Computed values

Task: estimate the PET-OMat-S (machine-learned potential) result for orthorhombic MnFe₅Ga₆ in #71 (remark: not the ground state).
Answer: mean atomic volume 12.9 Å³ per atom

Q: What does EAM (force field) give for orthorhombic Fe₃Co₂PtNi₂ in #69?
A: The mean atomic volume is 11.3 Å³ per atom.

Q: What does MS2 give for trigonal Al₃B₃P₄As₂ in #156?
A: The mean atomic volume is 16.6 Å³ per atom.

Task: estimate the rVV10 result for C7H9NO2Se in P1 (-1.2% uniaxial strain along [001]).
Answer: mean atomic volume 9.7 Å³ per atom

Q: What does rVV10 give for C2H6Zn in P21/c (at 2 GPa)?
A: The mean atomic volume is 8.4 Å³ per atom.

Q: What does GGA-PBEsol give for monoclinic FeAuBi₄ in #10?
A: The mean atomic volume is 25.3 Å³ per atom.

Task: estimate the vdW-DF2 result for tetragonal AgBGeO₄ in #82.
Answer: mean atomic volume 12.9 Å³ per atom

Task: estimate the HSEsol result for orthorhombic Zr₃CuN in #63.
Answer: mean atomic volume 16.2 Å³ per atom

Q: What does PET-OMat-S (machine-learned potential) give for tetragonal Ta₂MnPd₉ in #123?
A: The mean atomic volume is 15.5 Å³ per atom.

Task: estimate the r²SCAN result for rhombohedral Lu₂SiSe in #166.
Answer: mean atomic volume 23.0 Å³ per atom

Experiment gives SrBr2 (P4/n) a volume of 32.08 Å³/atom (diffraction).
Task: estimate the r²SCAN result for hexagonal SrBr₂ in #194.
Answer: mean atomic volume 30.2 Å³ per atom

In experiments on unstrained BaGe4O9 (P3), the volume is 13.17 Å³/atom (diffraction).
Q: What does r²SCAN give for BaGe4O9 in P321 (+0.8% biaxial strain in the (11-20) plane)?
A: The mean atomic volume is 13.4 Å³ per atom.

Q: What does HSE06 give for CuCo in Pmma (remark: doubtful)?
A: The mean atomic volume is 12.2 Å³ per atom.

As measured, NaC (I41/acd) has a volume of 18.12 Å³/atom (diffraction).
Task: estimate the PET-OMat-S (machine-learned potential) result for cubic NaC in #225.
Answer: mean atomic volume 19.7 Å³ per atom

Q: What does PBEsol+D3 give for monoclinic C₂H₄As₄ in #9?
A: The mean atomic volume is 14.9 Å³ per atom.

Task: estimate the r²SCAN result for TiPdHg2 in P4/mmm (remark: not the ground state).
Answer: mean atomic volume 18.6 Å³ per atom

Task: estimate the r²SCAN result for TiAl3N4 in Pm-3m.
Answer: mean atomic volume 8.7 Å³ per atom

Q: What does r²SCAN give for hexagonal LaZnGe in #194?
A: The mean atomic volume is 23.1 Å³ per atom.

Q: What does GGA-PBEsol give for monoclinic Ba₂CaMgCd₂N₂As₂ in #8?
A: The mean atomic volume is 21.4 Å³ per atom.

Task: estimate the r²SCAN result for tetragonal BaAg₂CuF₈ in #82 (under 15 GPa).
Answer: mean atomic volume 11.9 Å³ per atom

Task: estimate the GGA-PBEsol result for trigonal MnPbTeO₆ in #149 (remark: not the ground state).
Answer: mean atomic volume 13.5 Å³ per atom

Task: estimate the MACE-MPA-0 (machine-learned potential) result for trigonal SnPb₂S₃ in #164.
Answer: mean atomic volume 26.5 Å³ per atom

Task: estimate the GGA-PBEsol result for triclinic PdInCl₆ in #2.
Answer: mean atomic volume 22.5 Å³ per atom

Task: estimate the PET-OMat-S (machine-learned potential) result for YAlGeO5 in Pbam (+1.5% biaxial strain in the (010) plane).
Answer: mean atomic volume 11.1 Å³ per atom